DFT results

an independent-particle absorption spectrum (r2SCAN, shifted to HSE06's gap) predicts that InGeTe3 [R-3, rhombohedral] (remark: by direct transitions alone, 0.35 eV above the indirect gap) has a photon energy at α = 1 × 10⁴ cm⁻¹ of 1.35 eV.
r2SCAN predicts that Li2In3 [I4/mmm, tetragonal] has a mean atomic volume of 21.0 A^3/atom.
PBEsol predicts that LiCa [Pm-3m] has a mean atomic volume of 30.6 A^3/atom.
r2SCAN+rVV10 gives LiScS2 [P-3m1] a magnetization M of 0.00 μ_B/atom.
In the lab, Mg2Si (Fm-3m) shows a volume of 21.22 Å³/atom (diffraction). r2SCAN+rVV10 predicts that Mg2Si [Fm-3m, cubic] has a mean atomic volume of 21.1 A^3/atom.
r2SCAN predicts that Hg24Pb17Se11 [Amm2, orthorhombic] has a mean atomic volume of 28.4 A^3/atom.
r2SCAN+rVV10 gives ZnAu2Cl4 [P4_2/nnm, tetragonal] a mean atomic volume of 25.0 A^3/atom.
r2SCAN gives RbK2TbCl6 [R3, rhombohedral] (remark: 4f moments left out) a magnetization M of 0.00 μ_B/atom.
r2SCAN+D4 gives AlPCl8 [F-43m] a magnetization M of 0.00 μ_B/atom.
a learned potential, harmonic, on a structure that the potential relaxed and DFT didn't gives Ta3Ru4SnAs2 [P3m1, trigonal] (element: Sn) a lowest zone-center optical phonon frequency (MLIP, imaginary shown as negative) of 64 cm^-1, a highest Γ-point phonon frequency without LO-TO splitting (machine-learning potential) of 266 cm^-1, a lowest phonon frequency at cell-doubling wavevectors from a machine-learning potential (negative if imaginary) of 30 cm^-1, a wavenumber of the largest imaginary mode from a machine-learned force field (written as negative, 0 if absent) of 0 cm^-1, an upper limit of the phonon spectrum predicted by an ML potential of 272 cm^-1 and a ⟨ω_ph⟩ (ML potential) of 162 cm^-1.
r2SCAN predicts that LiPtZnSb [F-43m, cubic] has a magnetization M of 0.00 μ_B/atom.
Experiment gives Bi2Te2Se (R-3m) a band gap of 0.3 eV (n-type). HSE06 predicts that tetradymite-type Bi2Te2Se has a calculated electronic band gap of 0.71 eV.
r2SCAN+rVV10 gives HgIF [R3m, rhombohedral] a crystal density of 7.44 g/cm3, an energy above the convex hull of competing phases of 73 meV atom⁻¹ and an E_coh of 1.95 eV/atom.
r2SCAN+rVV10 gives PrRh3B2 [P6/mmm, hexagonal] (remark: 4f moments left out) a magnetization M of 0.00 μ_B/atom.
As measured, SnO (P4/nmm) has a formation enthalpy of -285.8 kJ/mol, or -1.481 eV/atom (298 K). r2SCAN predicts that SnO [Fm-3] has a heat of formation of -1.21 eV/atom.
phonons alone in PBEsol, at 300 K gives Ca2MgAl3 [R-3m] an electron mean free path at 300 K of 9.3 nm.